We ran HISS+SOC on ZnCd₅SeS₃Te₂ in Cm (-3% (010) biaxial strain, out-of-plane dimension fixed) and found that its calculated VBM–CBM gap is 1.82 eV.
When Pt₅Ta in Cmmm (at p = 4 GPa) is calculated with rVV10, the average DOS within approximately ±0.2 eV of the Fermi level is 0.743 states/eV per atom.
When Ba₃As₂P₄N₈O₆ in P1̄ (ε_[001] = -1.2%, uniaxial) is calculated with r²SCAN (remark: without LO-TO splitting), the highest-frequency Γ mode without LO–TO splitting is 1180 cm⁻¹.
When Nb₃C in Cmcm (at the lattice parameters of V₃C) is calculated with optB86b-vdW, the average DOS within approximately ±0.2 eV of the Fermi level is 0.456 states/eV per atom.
When Pt₆Co₂FeHf₃ in C2/m is calculated with HISS, the magnetic moment is 0.50 Bohr magnetons per atom.
When PbSbO₂Br in I4mm is calculated with HSE, the calculated direct band gap is 3.107 eV. In experiments on PbSbO2Br (alloy, I4/mmm), the band gap is 2.67 eV (UV/Vis diffuse reflectance).
We ran r²SCAN on NiPt₂Co in P4/mmm and found that its average DOS within approximately ±0.2 eV of the Fermi level is 0.752 states/eV per atom, its mean Fermi velocity ⟨vF⟩ is 4.090 10⁵ m/s, its spin polarization P close to the Fermi level is -58.91 % and its highest spin moment of any atom is 2.220 μB.
We ran PET-OMat-S (machine-learned potential) on RuHfZr in I4mm and found that its elastic stiffness coefficient c44 is 56.38 GPa, its VRH Poisson's ratio is 0.304, its longitudinal sound speed in the polycrystalline material is 4.573 km/s, its transverse wave speed cT in a polycrystalline solid is 2.427 km/s and its Debye temperature from elastic constants is 303.1 K.
When CdPt₅P in P4/mmm is calculated with SCAN, the ΔEf is -0.42 eV/atom.
When Zn₂Ni₃Y in P6/mmm is calculated with HSE, the lowest zone-center optical phonon frequency (negative if imaginary) is -59.81 cm⁻¹.
When In₂RbCsO₂ in Cm is calculated with MACE-MPA-0 (machine-learned potential) (remark: without LO-TO splitting), the highest-frequency Γ mode without LO–TO splitting is 315 cm⁻¹.
When Al₃InPSb₃ in R3m is calculated with B3PW91, the average volume per atom is 28.5 Å³/atom.